Calculated properties

According to SevenNet-0 (machine-learned potential), CaPb2Te3 (Immm) has a bulk modulus K of 36 GPa.
According to MS-PBEl, monoclinic AlGaSeSTe (Cc, #9) has a median photon energy of the optical transitions of 5.674 eV.
At the SevenNet-0+D3(BJ) (machine-learned potential) level, a sheet of RhSeI (P21/m) (2 layers) shows a cleaving energy of 0.38 J/m².
At the HSE level, nickel substituting for copper (site 2 of 2) in monoclinic KCu<sub>2</sub>NbSe<sub>4</sub> (Pm, #6) (1/8 substitution) shows a substitutional energy of -0.22 eV.
According to HSE, a (100)-oriented film of La<sub>5</sub>Ir<sub>2</sub>Zn<sub>5</sub> (thickness t ≈ 12 Å (ordered-cell indices), Sc substitution at the outermost La sites) has a vacuum work function of 3.07 eV.
As measured, MgMoO4 (C2/m) has an optical gap of 4.97 eV (the energy at which the edge's Urbach tails converge, from 100 to 500 K, by optical absorption, on a single crystal). According to HSEsol, germanium substituting for oxygen (site 2 of 5) in β-magnesium molybdate (1/32 substitution) has a calculated maximum gap around the Fermi energy of 1.617 eV, a calculated energy gap between occupied and unoccupied states of 1.175 eV and a total magnetization of the cell of 2 μ_B.
At the SCAN0 level, monoclinic Cd<sub>6</sub>S<sub>5</sub>Te (Cm, #8) shows a calculated maximum gap around the Fermi energy of 2.273 eV and a calculated energy gap between occupied and unoccupied states of 2.273 eV.
According to HSE, Cu substituting for Au in Au3In4 (I-43d) (1 in 12) (remark: doubtful) has a DOS within ~0.4 eV of E<sub>F</sub> of 0.246 states/eV per atom.
According to LDA+U, a free-standing 2D crystal of trigonal Li2UBr6 (P-31c) (2-layer-thick film) (remark: not the ground state) has a max. atomic spin moment m<sub>s</sub> of 1.937 μ_B.
At the AM05 level, the (100) face of tetragonal Ga<sub>2</sub>AlNP<sub>2</sub> (I-4m2, #119) (7.3-Å-thick slab) shows an E<sub>vac</sub> − E<sub>VBM</sub> of 4.92 eV.
At the rev-vdW-DF2 level, a 2D slab of monoclinic SnPtSe<sub>4</sub> (C2/m, #12) (1-layer) shows an electron affinity (EA) of 4.87 eV.
At the GGA-PBEsol level, the (010) surface of Ru2CoNiGe4 (Cm) (5.6 Å film) shows a surface energy σ of 1.77 J/m².
According to r²SCAN, trigonal W<sub>3</sub>Mo<sub>3</sub>Cr<sub>2</sub>N<sub>8</sub> (P3m1, #156) has a DOS within ~0.4 eV of E<sub>F</sub> of 0.493 states/eV per atom.
According to r²SCAN, the (001) surface of Ca2RhN2 (I4/mmm) (12.2 Å film) has a vacuum work function of 2.54 eV.
According to HSE, orthorhombic ordered Hg<sub>0.5</sub>Zn<sub>0.5</sub>S (Pmc2<sub>1</sub>, #26) has a calculated maximum gap around the Fermi energy of 1.628 eV and a calculated energy gap between occupied and unoccupied states of 1.628 eV.
At the r²SCAN level, a (100)-oriented film of Co<sub>3</sub>PtPd<sub>2</sub> (thickness t ≈ 11 Å (ordered-cell indices), Ir substitution at the outermost Pd sites) shows a vacuum work function of 5.05 eV.
At the HSE level, neutral antisite indium on the aluminum sublattice in orthorhombic In<sub>3</sub>AlP<sub>2</sub>Sb<sub>2</sub> (Fmm2, #42) (32-atom supercell, elemental reference states) (remark: doubtful: it includes the strain energy of another functional's geometry) shows a formation enthalpy of 0.47 eV.
At the r²SCAN+D3(BJ)-ATM level, rhombohedral LuGaO<sub>3</sub> (R-3c, #167) shows an ε<sub>∞</sub> (isotropic average) of 4.247, a directionally averaged long-wavelength refractive index of 2.061 and an extraordinary minus ordinary refractive index of -0.069.
At the GGA-PBEsol level, germanium substituting for gallium in trigonal Sr<sub>2</sub>RuGa<sub>6</sub> (P-3, #147) (1/18 substitution) shows a DOS within ~0.4 eV of E<sub>F</sub> of 0.437 states/eV per atom.
According to HSE, In2VFCl4 (P4/mmm) has a max. atomic spin moment m<sub>s</sub> of 1.961 μ_B.
At the r²SCAN level, neutral antisite germanium on the aluminum sublattice in trigonal La<sub>3</sub>AgAl<sub>3</sub>Ge<sub>2</sub> (P31m, #157) (supercell of 27 atoms) shows a DOS within ~0.4 eV of E<sub>F</sub> of 0.401 states/eV per atom.
At the LDA level, the (11-20) face of hexagonal Ru<sub>7</sub>Co (P-6m2, #187) (4.0-Å-thick slab) shows a calculated electronic band gap of 0.00 eV.
According to GGA-PBEsol, a neutral vacant gallium site (site 3 of 3) in orthorhombic In<sub>2</sub>Ga<sub>3</sub>Al<sub>2</sub>Sb<sub>7</sub> (Imm2, #44) (28-atom supercell, elemental reference states) has a formation enthalpy of 2.22 eV.
According to PET-OMat-S (machine-learned potential), neutral antisite indium on the bismuth sublattice in trigonal InAuCuBi (P3m1, #156) (36-atom supercell, elemental reference states) has a formation enthalpy of -0.34 eV.
According to HSE, germanium substituting for gallium (5-fold site) in tetragonal LaGa<sub>6</sub> (P4/nbm, #125) (1/24 substitution) has a DOS within ~0.4 eV of E<sub>F</sub> of 0.184 states/eV per atom.
At the MACE-MPA-0 (machine-learned potential) level, Cl substituting for N (site 2 of 2) in Nb8CN3 (P-3m1) (1 in 12) shows a substitutional energy of 4.05 eV.
At the r²SCAN level, the (110) face of tetragonal Ti<sub>2</sub>MnIn (P4/mmm, #123) (4.3-Å-thick slab) shows a calculated electronic band gap of 0.00 eV.
According to GGA-PBEsol, the (010) face of monoclinic Ga<sub>3</sub>Al<sub>2</sub>NP<sub>4</sub> (Cm, #8) (5.6-Å-thick slab) has a calculated electronic band gap of 0.64 eV.
At the r²SCAN level, rhombohedral Pd<sub>3</sub>Ge<sub>4</sub> (R-3m, #166) shows a lattice constant a of 3.938 Å, a c-axis length of 27.20 Å, a mass density of 8.316 g/cc, a mean nearest-neighbor separation of 2.556 Å and a smallest interatomic separation of 2.516 Å.
According to rVV10, Sc substituting for Te (next to 3 As) in Ge2As2Te5 (P-3m1) (1 in 20) has a calculated energy gap between occupied and unoccupied states of 0.000 eV.
At the GGA-PBEsol level, the (100) surface of ZrTaSi (P4/nmm) (9.5 Å film) shows a DOS within ~0.2 eV of E<sub>F</sub> of 0.847 states/eV per atom.
According to optPBE-vdW, vanadium substituting for aluminum (site 2 of 2) in D022 titanium trialuminide (1/27 substitution) has a DOS within ~0.4 eV of E<sub>F</sub> of 0.527 states/eV per atom.